First-principles data

| Compound | Space group | Case | experiment | Theory | Remark | Result |
|---|---|---|---|---|---|---|
| BiSbSe3 | - | free-standing 2D crystal, +2.4% in-plane biaxial strain | - | revPBE | - | calculated band gap 0.39 eV |
| PbH2 | Pnma | - | - | DFT-PBEsol | - | density 7.460 g/cm³; mean distance to the nearest neighbour 1.986 Å; lattice constant a 5.215 Å; lattice constant b 4.128 Å; lattice constant c 8.652 Å; mean distance from the Pb site to its 9 nearest neighbours 2.720 Å |
| CuInSe2 | P-4m2 | ε_[001] = +2%, uniaxial | unstrained CuInSe2 (I-42d): volume 24.30 Å³/atom (293 K, diffraction) | PET-OMat-S (machine-learned potential) | - | volume 25.5 Å³/atom |
| Pd4GeTi | P-6m2 | - | - | DFT-r2SCAN | - | density of states within about 0.2 eV of the Fermi level 0.688 states/eV per atom |
| RuNiSi4 | R-3m | - | - | DFT-PBE | - | density of states within about 0.2 eV of the Fermi level 0.353 states/eV per atom |
| GaAlAsSb | P3m1 | lattice fixed to that of GaAlPSb | - | DFT-PBEsol | - | mean distance to the nearest neighbour 2.472 Å; mean distance from the As site to its 4 nearest neighbours 2.461 Å |
| HfMoCN | P-6 | - | - | MACE-MPA-0 (machine-learned potential) | - | bulk modulus 241 GPa |
| Si | Ia-3 | - | Debye temperature 517 K (polycrystal, calorimetric, low-temperature heat capacity); Si (Fd-3m): transverse speed of sound 5.34 km/s | PET-MAD-S 1.6 (machine-learned potential) | - | transverse speed of sound in a polycrystal 5.034 km/s; elastic Debye temperature 627.2 K |
| InBAlN3 | P2_1 | ε_[010] = -3.6%, uniaxial | - | MACE-MPA-0 (machine-learned potential) | - | energy relative to the unstrained cell 9.043 meV/atom; uniaxial stress, positive in tension -8.043 GPa |
| Ni6InSn | P4/mmm | - | - | MACE-MPA-0 (machine-learned potential) | - | volume 13.0 Å³/atom |
| BaHg | Pm-3m | -1% biaxial strain in the (001) plane | - | PBE+D4 | without LO-TO splitting | top optical phonon 76 cm-1 |
| ordered W0.5Mo0.5O3 | Amm2 | - | - | DFT-PBE | - | lattice constant a 7.449 Å; lattice constant b 5.560 Å; lattice constant c 5.598 Å; density 5.383 g/cm³; mean distance to the nearest neighbour 1.799 Å; shortest distance from O to its first shell of neighbours 1.740 Å |
| Ru3Co2Al5 | P2/m | ε_[100] = +1%, uniaxial | - | DFT-PBE | - | lattice constant a 6.646 Å; lattice constant b 2.954 Å; lattice constant c 6.573 Å; density 7.155 g/cm³; mean distance to the nearest neighbour 2.530 Å; shortest distance from Al to its first shell of neighbours 2.504 Å |
| InTe | - | free-standing 2D crystal, lattice fixed to that of InSe | - | PET-OMat-S (machine-learned potential) | - | lowest optical phonon at the zone centre (negative if imaginary) 29.78 cm⁻¹ |
| WMoS4 | Pmma | at 2 GPa | WMoS4 (alloy, P63/mmc) at ambient pressure: band gap 1.4 eV (photoluminescence at ambient conditions) | r2SCAN+rVV10 | - | calculated band gap 0.84 eV |
| Sr2RuSnO6 | P4/mmm | - | - | DFT (LDA) | - | lattice constant a 5.649 Å; lattice constant c 3.866 Å; density 6.609 g/cm³; mean distance to the nearest neighbour 2.119 Å |